Simulation summary

* Zn₂Cu₄Si₂Se₅S₃ [P1]: SG4 volume 19.4 Å³ per atom
* In₂NiPd [Fm3̄m]: r2SCAN c44 57.47 GPa, Voigt-Reuss-Hill Poisson ratio ν_VRH 0.382, aggregate compressional wave velocity V_P 4.259 km/s, transverse sound velocity v_t of the polycrystalline aggregate 1.863 km/s, Debye characteristic temperature from elastic data 246.3 K
* TaSbO₅ [P4/n]: r2SCAN+D3(BJ) calculated lowest direct bandgap 3.195 eV
* Ni₃Ta₄ [P6/mmm]: SevenNet-l3i5 (machine-learned potential) formation energy -0.23 eV per atom
* Cu₂ZnSiS₄ (copper zinc silicon sulfide) [Pc], +1.2% biaxial strain in the (100) plane: PBEsol volume 17.8 Å³ per atom; vs measured: unstrained Cu2ZnSiS4 (Pmn21): volume 18.26 Å³/atom (296 K, diffraction)
* MnCo2Ge [Fm-3m], -0.8% uniaxial strain along [111]: rev-vdW-DF2+SOC net magnetic moment μ 1.25 μB/atom; vs measured: MnCo2Ge (Fm-3m): net moment 1.25 μB/atom (at 5 K, by SQUID magnetometry, on a polycrystal)
* BaPdNiSi [R3m]: MACE-MPA-0 (machine-learned potential) Hill shear modulus 24.78 GPa, E_Hill 65.96 GPa, c11 121.9 GPa, c12 61.21 GPa, c13 30.52 GPa, c33 105.5 GPa
* Zr2Au2GaAl [P-6m2]: SG4 calculated E_g 0.00 eV
* alpha-PbO2-type GeO2 [Pbcn], +1.5% biaxial strain in the (001) plane, other dimensions held: PBEsol static relative permittivity 15.6; vs measured: unstrained GeO2 (phase not stated): static permittivity 7.44 (in the basal plane, 298 K, infrared)
* Ga₂Se₅ [C2/m]: MACE-MPA-0+D3(BJ) (machine-learned potential) Hill shear modulus 10.97 GPa, E_Hill 28.18 GPa, Voigt-Reuss-Hill Poisson ratio ν_VRH 0.285
* delafossite silver aluminate [R3̄m], -1.5% biaxial strain in the (10-10) plane: SCAN calculated lowest direct bandgap 3.155 eV
* SnGe₂SiTe₈ [P4̄]: HSE06 calculated lowest direct bandgap 1.258 eV
* CoGe₂ (cobalt digermanide) [Cmce]: HSE06 minimum optical phonon frequency ω_min at the Γ point (imaginary modes negative) 120.3 cm-1
* TiZn₆O₈ [Fm3̄m]: r2SCAN minimum optical phonon frequency ω_min at the Γ point (imaginary modes negative) 65.24 cm-1, mean high-frequency relative permittivity 4.707, zero-frequency electronic refractive index (directional average) 2.170, birefringence (n_e − n_o) 0.000
* Be₂CaPAs [I4mm], on the lattice of SrBe2PAs: WC+SOC calculated lowest direct bandgap 0.757 eV
* SnAg₃Ca₂ [R3̄m]: SevenNet-l3i5 (machine-learned potential) Hill shear modulus 16.61 GPa, E_Hill 44.73 GPa, c11 84.99 GPa, c12 40.20 GPa, c13 36.22 GPa, c33 54.59 GPa
* ordered InP₀.₇₅Sb₀.₂₅ [Amm2], +0.75% biaxial strain in the (100) plane: PET-MAD-S 1.6 (machine-learned potential) E_strain 1.061 meV atom⁻¹, average in-plane stress (σ_xx + σ_yy)/2 (tensile > 0) 0.796 GPa
* Bi₄S₃OCl₄ [P3m1]: BEEF-vdW volume 29.7 Å³ per atom
* Zn₃CdSe₃Te [P3m1], +1.5% uniaxial strain along [11-20], other dimensions held: PBEsol (remark: without LO-TO splitting) highest Γ-point phonon frequency 219 cm-1
* ordered AuBr₁.₅Cl₀.₅ [Pm], at 8 GPa: rVV10 DOS within ~0.2 eV of E_F 0.497 states/eV per atom
* Pt₃Ni₂Co₄ [C2/m]: SOGGA11 formation energy -0.08 eV per atom
* BiTaTi₂ [P4/mmm]: PBEsol (remark: without LO-TO splitting) highest Γ-point phonon frequency 241 cm-1
* Li2O [P42/mnm], started as Pnnm: HSE06 calculated E_g 5.10 eV; vs measured: Li2O (Fm-3m): optical gap 6.6 eV (optical absorption)
* CdLi₂SiSeSTe₂ [Cm]: SevenNet-0+D3(BJ) (machine-learned potential) Hill shear modulus 6.06 GPa, E_Hill 17.00 GPa, highest zone-center phonon frequency of the computed cell 459.3 cm-1, excess enthalpy over a mechanical mixture of Fmm2 Li₂CdSiSe₂Te₂ and Fmm2 Li₂CdSiS₂Te₂ -2.174 meV atom⁻¹, Voigt-Reuss-Hill Poisson ratio ν_VRH 0.403, aggregate compressional wave velocity V_P 2.930 km/s